Simulation summary

Crystal, Symmetry, Case, Theory, Remark, Result, experiment
In₂Cu, R3̄m, -, r²SCAN, -, lowest zone-center optical phonon frequency (negative if imaginary) 55.57 cm⁻¹, -
Zn₂HgSeTe₂, Imm2, +0.5% axial strain in the [010] direction, Stillinger-Weber (force field), -, mean atomic volume 28 Å³ per atom, -
Hf10PbSi, C2/m, -, LDA, doubtful: it includes the strain energy of another functional's geometry, formation energy from the elements -0.1 eV atom⁻¹, -
PtNbTi₂, Fm3̄m, -, HSE, without LO-TO splitting, ω_max(Γ) 237 cm⁻¹, -
GaHI, Immm, -, evGW0@PBEsol, -, calculated minimum direct band gap 3.162 eV, -
Cu₂YGeP, I4mm, -, GGA-PBEsol, -, ρ0λ along c 6.590 10⁻¹⁶ Ω m², -
AuAgCa₂O₄, C2/m, -, r²SCAN, doubtful, conduction-band effective mass 1.03 m0, -
Ga₄C₂SSe, I4̄, -, PET-OMAD-S (machine-learned potential), -, mean atomic volume 16 Å³ per atom, -
Hf₃Si, I4/mmm, -, HSE, -, calculated E_gap 0.0 eV, -
w-AlN, -, shear strain of +2.25% between the [0001] and [11̄00] directions, r²SCAN, -, energy relative to the unstrained structure 2.032 meV per atom; shear stress τ 2.787 GPa, -
InNi₃, Pm3̄m, +2% axial strain in the [110] direction, LDA, -, calculated E_gap 0.0 eV, "unstrained InNi3 (P63/mmc): band gap 0 eV (a metal, no gap)"
Al₂GaYN₄, Pmm2, -, GGA-PBEsol, -, "lowest zone-center optical phonon frequency (negative if imaginary) 127.2 cm⁻¹; orientationally averaged electronic relative permittivity εr,∞ 5.973; polarization-averaged long-wavelength refractive index 2.444", -